Calculated properties

single gas-phase pair of neutral Al and Y atoms, energies in the center-of-mass system, collision at zero impact parameter, lowest state found | scalar-relativistic Hartree-Fock (remark: not checked against measurements) | distance of closest approach at 1000 eV 0.508 Å | distance of closest approach at 3000 eV 0.3322 Å
reaction 3 IrSi(s) + SiH3Cl(g) → 3/4 Ir4Si5(s) + 1/4 SiCl4(g) + 3/2 H2(g) | rev-vdW-DF2 (remark: not checked against measurements) | ΔE_el for the reaction -0.57 eV | ΔG_rxn (200 °C, each gas at 1 bar) -0.82 eV | ΔG_rxn (300 °C, each gas at 1 bar) -0.86 eV | ΔG_rxn (400 °C, each gas at 1 bar) -0.91 eV
beta-Ga2O3 (C2/m), interstitial O, charge -2 | DFT (r2SCAN) | O Bader charge (one atom, 0.0 Å from the defect center) -1.34 e | Ga Bader charge (one atom, 2.0 Å from the defect center) 1.93 e | average Bader charge of 3 Ga atoms 2.1 Å from the defect center 1.95 e | average Bader charge of 3 O atoms 2.4 Å from the defect center -1.29 e | average Bader charge of 2 O atoms 2.7 Å from the defect center -1.31 e | average Bader charge of 2 O atoms 2.8 Å from the defect center -1.30 e
Ti7O13 (P-1) | r²SCAN+rVV10//rev-vdW-DF2 (remark: not checked against measurements; has imaginary modes; open d shells are described poorly without a U) | harmonic formation free energy at 200 °C relative to solid Ti and gaseous O2 at 1 bar -3.058 eV atom⁻¹ | harmonic formation free energy at 300 °C relative to solid Ti and gaseous O2 at 1 bar -2.998 eV atom⁻¹ | harmonic formation free energy at 400 °C relative to solid Ti and gaseous O2 at 1 bar -2.939 eV atom⁻¹
Fe3C-type Pd3Si, DFT-r2SCAN optimised structure, c_0 < a_0 < b_0 | DFT-PBEsol | areal ballistic conductance for transport normal to the (111) plane 0.243 ×10¹⁵ S/m²
Ru(dmbd)(CO)2 adsorbed on Ru(10-15), dmbd: 2,3-dimethylbutadiene | optB88-vdW//rev-vdW-DF2 (remark: the same calculation in rev-vdW-DF2 missed its lab check; a bond is so stretched that an adsorbate may be little more than its pieces) | formation energy w.r.t. Ru(s) + CH4(g) + H2O(g) + H2(g) 4.55 eV
Zr2Al (I4/mcm) | RPBE | lattice parameter a 6.9035 Å | lattice constant c 5.4195 Å [lab value: a = 6.854, c = 5.501 Å (powder, X-ray diffraction)]
diamond cubic Si (Fd-3m), C on Si's site next to a vacancy of Si, net spin 1 μB at charge +1 and 0 μB at charge 0 | HISS (remark: the spin is unsure; may be a broken-symmetry spin state; such values missed their lab check) | Franck–Condon energy E_FC in final charge state +1, from the ground-state geometry of initial charge state 0 0.21 eV | Huang–Rhys factor in charge state +1, starting from the geometry of charge state 0 15 | ħω_eff, charge state q = +1, along the +1/0 configuration coordinate 14 meV | Franck–Condon energy E_FC in final charge state 0, from the ground-state geometry of initial charge state +1 0.13 eV | Huang–Rhys factor in charge state 0, starting from the geometry of charge state +1 9.1 | ħω_eff, charge state q = 0, along the +1/0 configuration coordinate 15 meV
decomposition of chemisorbed or physisorbed Ti(NH)Br3 to surface-bound TiNBr3 and H on N/Ti-terminated TiN(100) | harmonic transition-state theory on optB88-vdW//rev-vdW-DF2 (remark: the same calculation in rev-vdW-DF2 missed its lab check on barriers) | log10 k_f(200 °C) in s⁻¹ -3.5 | log10 k_f(300 °C) in s⁻¹ -0.7 | log10 k_f(400 °C) in s⁻¹ 1.3 | log10(k_rev/s⁻¹) at 300 °C, per site at unit coverages 6.6
amorphous Ga-Zn-O with Ga:Zn = 1:1, Zn atom (bonded to 5 O; 2.84 Å from the defect) at interstitial H (charge +1; as a hydroxyl; nearest metals Ga at 2.3 Å, Zn at 2.3 Å, Ga at 2.4 Å, Ga at 2.6 Å and Zn at 2.8 Å) | DFT (r2SCAN) (remark: not checked against measurements; a learned potential made the glass; without the cell's charged background, about 0.2 eV higher per unit of positive charge; with the core hole its sign may differ) | initial-state Zn 1s binding energy relative to the average for zinc in the defect-free film -0.43 eV | defect-induced initial-state shift in the Zn 1s binding energy of the same atom 0.17 eV
amorphous Al2O3 surface bearing 7.2 OH groups per nm², reaction O-H* + MoO2Cl2 → O-MoO2Cl* + HCl at a full inhibitor layer of phenol (bound by phenol + OH* → C6H5O* + H2O; 3.6 per nm²), less one molecule per cell,, 10 Pa gas pressure, 1.11 nm² cell | transition-state theory on r²SCAN+rVV10 (remark: not checked against measurements; one patch of a glass that a learned potential made; the slab has a lower form; with estimated vibrations) | decadic logarithm of the rate constant for release of the gaseous product from the surface in s⁻¹ at 400 °C 12.6 | log10 γ (γ = reaction probability per collision) at 400 °C -4.5
reaction W((CH3)3CN)2(N(CH3)2)* → W((CH3)3CN)2* + N(CH3)2* on W(110) | rev-vdW-DF2 | d(W–N) at the transition state for the bond being cleaved 2.59 Å | magnitude of the imaginary frequency at the transition state in the rigid-slab approximation 88 1/cm | net atomic Bader charges summed over the adsorbate in the transition state -1.42 e | ZPE difference between transition state and initial state -0.07 eV
La/Ta co-doped orthorhombic Pbcn HfO2 with 6.25% La and 6.25% Ta on the cation sites, stress-free, Hf28La2Ta2O64 SQS supercell, one configuration | r²SCAN+rVV10 (remark: not checked against measurements) | theoretical E_gap (counting any defect levels) 4.63 eV
a free-standing (011) film of 6 cation layers cut from polar orthorhombic (Pca21) Hf0.5Zr0.5O2, polar axis c, Hf and Zr in alternate planes, 1×2 cell, with 1 × (O²⁻ added on the positive face and O²⁻ taken off on the negative face) per 75 Å² cell | r²SCAN+rVV10 (remark: not checked against measurements) | average M–O_2c bond length on the negative polar face 2.03 Å | avg. O Bader charge (bound to 2 cations, negative polar face) -1.30 e | average M–O_3c bond length on the negative polar face 2.13 Å | avg. O Bader charge (bound to 3 cations, negative polar face) -1.32 e
fully H-covered 4H-SiC(0001) with one adatom on each top Si site, RuO4 adsorbed, simulation cell cross-section 0.98 nm² | r²SCAN+rVV10 (remark: on the hexagonally stacked one of this polytype's two terraces) | difference in cell dipole moment, after minus before adsorption (positive if its positive end points outward) -0.03 e Å | zero-point energy correction to the adsorption energy 0.01 eV
ligand redistribution AlF3(g) + AlCl3(g) → AlClF2(g) + AlCl2F(g) | ωB97X-D3(BJ) | change in entropy from reactants to products at 298 K and 1 bar 18.8 J/(mol K) | zero-point energy correction to the reaction enthalpy 0.0 kJ mol⁻¹